Computed values

lead germanide (Pb2Ge3) in R3m / GGA-PBEsol (remark: metallic, and in good metals electrons carry most of the heat; the lattice part leaves out scattering by electrons, so may be too high) / lowest zone-center optical phonon frequency (negative if imaginary) 21.75 1/cm / average κL at 300 K 4.451 W/(m·K) / lattice contribution to the thermal conductivity normal to the c axis at 300 K 5.097 W/(m·K) / orientation-averaged phonon thermal conductivity at 300 K for isotopically pure material 4.520 W/(m·K)
strontium platinum arsenide (SrPtAs) in Fdd2 / r²SCAN / lattice parameter a 6.097 Å / lattice constant b 6.098 Å / c-axis length 14.96 Å / mass per unit volume 8.540 g/cm³ / nearest-neighbor distance averaged over all atoms 2.748 Å / average distance from Pt to its 3 nearest neighbors 2.492 Å
In6AsSb5 in Pmm2, at the lattice parameters of Ga6AsSb5 / r2SCAN50 / computed band gap 3.13 eV
TiAu2 in I4/mmm, +2.4% biaxial strain in the (100) plane / r2SCAN+D3(BJ) / density of states within about 0.2 eV of the Fermi energy 0.436 states/eV per atom / average band velocity magnitude at EF 3.572 10⁵ m/s / spin polarisation of the electronic states near the Fermi level 37.59 % / largest local spin magnetic moment μ_spin 0.527 Bohr magnetons
NbIr3 in Pm-3m, +2.25% biaxial strain in the (001) plane / HSE / atomic volume 15.0 Å3/atom; vs experiment: unstrained NbIr3 (Pm-3m): volume = 14.72 Å³/atom (diffraction)
Sn2Pb3SeTe4 in R3m / GGA-PBEsol / K0 47 GPa
AuRaSeF in P4/nmm, under biaxial strain of -1.5% in the (110) plane / B1WC / computed minimum direct band gap 1.102 eV
Y6PdPtAg4 intermetallic in I4/mmm / BEEF-vdW / atomic volume 23.6 Å3/atom
manganese zinc carbide (Mn3ZnC) in Pm-3m / PBEsol+DMFT / computed band gap 0.00 eV
Sc3Se2P2 in C2/m / GGA-PBEsol (remark: without LO-TO splitting) / highest optical phonon frequency at Γ 322 1/cm
Al6Sn5 intermetallic in R-3c / r²SCAN / mass per unit volume 4.524 g/cm³ / nearest-neighbor distance averaged over all atoms 2.717 Å / lattice parameter a 12.34 Å / c-axis length 12.62 Å / average first-shell bond length around the Sn site 2.788 Å
Co2AuIn intermetallic in P4/mmm / MACE-MPA-0 (machine-learned potential) / lowest zone-center optical phonon frequency (negative if imaginary) 40.66 1/cm